| compound | space group | case | theory | remark | result | measured |
|---|---|---|---|---|---|---|
| Co2CuAl | P4/mmm | - | PBE | - | volume 12 Å³/atom | - |
| Ga4P2AsSb | R3m | - | PBE | without LO-TO splitting | highest zone-center phonon 344 cm-1 | - |
| NbSiAs | P4/nmm | - | AM05 | - | lowest optical phonon at the zone centre (negative if imaginary) 108.8 cm⁻¹ | - |
| HfSiO4 (hafnium silicate) | P-421m | - | PBE | - | static dielectric constant 36 | HfSiO4 (I41/amd): static permittivity = 9.71 (powder, LCR meter at 1 MHz) |
| BaSrHf2O6 | Pmm2 | - | PBEsol | - | theoretical band gap 3.5 eV | - |
| MgCuGaAl3O8 | R3m | - | MACE-MPA-0 (machine-learned potential) | - | shear modulus (Hill average) 79.27 GPa; Young's modulus (Hill average) 206.2 GPa; elastic constant C11 297.1 GPa; elastic constant C12 113.9 GPa; elastic constant C13 99.48 GPa; elastic constant C33 330.1 GPa | - |
| Cu2AlGaO4 | P-3m1 | - | PBE+U | - | volume 11 Å³/atom | - |
| h-boron nitride | P63/mmc | under uniaxial strain of +2.4% in the [11-20] direction, other dimensions fixed | rev-vdW-DF2 | - | energy relative to the unstrained cell 13.44 meV/atom; uniaxial stress, positive in tension 19.70 GPa | - |
| LiInS2 (lithium thioindate) | P3m1 | - | PBE | - | shear modulus (Hill average) 14.34 GPa; Young's modulus (Hill average) 37.47 GPa; elastic constant C11 64.41 GPa; elastic constant C12 30.60 GPa; elastic constant C13 15.95 GPa | - |
| Sn3Ge5C2 | Imm2 | (001) biaxial strain, ε = +3% | revPBE+D3(BJ) | - | theoretical band gap 0.0 eV | - |
| In2SeS | - | sheet, +2.4% biaxial strain in its plane | PBE | - | lowest optical phonon at the zone centre (negative if imaginary) 39.63 cm⁻¹ | - |
| HfSi3O8 | C2/m | - | PBE | - | formation energy -2.7 eV/atom | - |
| cubic BTO | Pm-3m | - | GW (G0W0@LDA) | - | theoretical band gap 3.0 eV | band gap = 3.41 eV (thermal gap from high-temperature equilibrium conductivity (above 600 C), conductivity minimum vs PO2) |
| GeSi3O8 | P-4m2 | - | rev-vdW-DF2 | - | theoretical band gap 4.6 eV | - |
| Ag3Cu3Sn2 | Pm | - | PET-OMAD-S (machine-learned potential) | - | formation energy 0.0 eV/atom | - |
| VGeSi | I4mm | - | PBE | - | density of states within about 0.2 eV of the Fermi level 0.436 states/eV per atom; mean Fermi velocity 4.754 10⁵ m/s | - |